Simulation summary

Within DFT-PBEsol, hexagonal holmia (remark: not the ground state) is found to have a volume of 13.1 Å³/atom. Measurements on Ho2O3 (Ia-3) find a volume of 14.80 Å³/atom (diffraction). Within DFT-r2SCAN, orthorhombic Hf2Ag5Au3 (Amm2, no. 38) is found to have a volume of 18.2 Å³/atom. tetragonal WPtNi2 (I-4m2, no. 119) was studied in DFT-PBEsol, where its volume equals 12.7 Å³/atom. Within DFT-r2SCAN, tetragonal Sc2Co2GeSi (P4mm, no. 99) is found to have a volume of 15.4 Å³/atom. rhombohedral LuTlS2 (R-3m, no. 166) was studied in CHGNet 0.3.0 (machine-learned potential), where its volume equals 25.6 Å³/atom. Within EAM (force field), orthorhombic ZrNi6Pt2 (Immm, no. 71) is found to have a volume of 12.5 Å³/atom. Within DFT-PBEsol, Mo4Ru6CoNi (Cm) is found to have a volume of 13.5 Å³/atom. tetragonal HfTi2Al2 (P4/mbm, no. 127) was studied in MACE-MPA-0 (machine-learned potential), where its volume equals 17.4 Å³/atom. Within DFT-r2SCAN, tetragonal Ti2Si (I4/mcm, no. 140) is found to have a volume of 15.4 Å³/atom. Within MACE-MPA-0 (machine-learned potential), orthorhombic NiBiTe (Pmn21, no. 31) is found to have a volume of 23.7 Å³/atom. rhombohedral InSbO3 (R-3, no. 148) was studied in rev-vdW-DF2, where its volume equals 16.8 Å³/atom. Within DFT-HSE06, orthorhombic CuNi2Ag3Al2 (Pmm2, no. 25) is found to have a volume of 14.2 Å³/atom. Within DFT-r2SCAN, trigonal Nb4W2Mo3 (P-3m1, no. 164) is found to have a volume of 16.6 Å³/atom. Within PET-OMat-S (machine-learned potential), tetragonal La3PtTe2 (I4/mmm, no. 139) is found to have a volume of 32.3 Å³/atom. tetragonal Zr2AgAl (I4/mmm, no. 139) was studied in MACE-MPA-0 (machine-learned potential), where its volume equals 19.4 Å³/atom. TaMoFe4 (P-3m1) was studied in PET-OMat-S (machine-learned potential), where its volume equals 12.6 Å³/atom.